DFT results

According to GGA-PBEsol, cubic perovskite MgCsCl3 has a softest optical mode frequency at q = 0 (negative if unstable) of 80.38 1/cm, a mean phonon thermal conductivity κph at a temperature of 300 K of 1.442 W m-1 K-1, a Tr(κL)/3 at 300 K with zero isotopic mass variance of 1.461 W m-1 K-1, a direction-averaged optical dielectric constant of 3.097, a direction-averaged n(0) of 1.760 and an optical anisotropy Δn (ne − no) of 0.000.
According to DD-RSH-CAM+SOC, ZrSe2Br2 (C2/m) (-3.6% biaxial strain in the (001) plane) has a calculated lowest direct bandgap of 2.535 eV.
At the MACE-MPA-0 (machine-learned potential) level, cubic antiperovskite Ca3GeO shows a V/N of 21.9 Å^3/atom. As measured, it has a volume of 21.14 Å³/atom (diffraction).
At the r2SCAN-L level, Al2InRe (I4/mmm) shows a V/N of 16.2 Å^3/atom.
According to r²SCAN, Bi4Mg4RbCs3 (I4mm) has a directionally averaged hole effective mass (harmonic mean) of 0.445 m_0, a highest Gamma-point phonon wavenumber of the calculated cell of 241.6 1/cm and a mixing enthalpy with respect to P4/nmm CsMgBi and P4/nmm RbMgBi of 1.933 meV/atom.
At the GGA-PBEsol level, BaGeTeO6 (P-6c2) shows an average electron effective mass of 0.50 m_0.
At the WC level, NaAsF6 (R-3) (remark: without LO-TO splitting) shows a maximum zone-center phonon frequency (no LO-TO splitting) of 656 1/cm.
According to GGA-PBEsol, wolframite-type TaScO4 (P2/c) has a bulk modulus of 184 GPa.
According to r²SCAN, Zn4HfZr (F-43m) has a V/N of 16.3 Å^3/atom.
According to GGA-PBEsol, Cr3Ge (Pm-3n) (-4.5% biaxial strain in the (111) plane, other dimensions held) has a calculated bandgap of 0.00 eV. When unstrained Cr3Ge (A15, Pm-3n) is measured, the band gap is 0 eV (a metal, no gap).
According to WC, GaAuI4 (I-4) has a calculated lowest direct bandgap of 1.811 eV.
According to HSE, Cu2Sn2Ca3As4 (P-3m1) has a V/N of 23.9 Å^3/atom.
According to r²SCAN, SnHg2GeP4 (I-4) has a length of lattice vector a of 5.819 Å, a unit-cell edge length c of 11.29 Å, a theoretical density of 6.224 g cm⁻³ and an average nearest-neighbor distance of 2.421 Å.
At the GGA-PBEsol level, ZnRb2GeSe4 (I-42m) (remark: without LO-TO splitting) shows a maximum zone-center phonon frequency (no LO-TO splitting) of 278 1/cm.
At the r²SCAN level, PtZn2SrGe (I4mm) (at the lattice parameters of SrMg2PtGe) shows a phonon-limited basal-plane resistivity at 300 K of 41.48 μΩ-cm, a phonon contribution to the c-axis resistivity at 300 K of 19.95 μΩ-cm, an electron-phonon mass enhancement parameter λ of 0.600 and a 300 K electron mean free path of 5.742 nm.
At the PET-OMAD-S (machine-learned potential) level, Ga5P4As (I-4m2) (remark: without LO-TO splitting) shows a maximum zone-center phonon frequency (no LO-TO splitting) of 369 1/cm.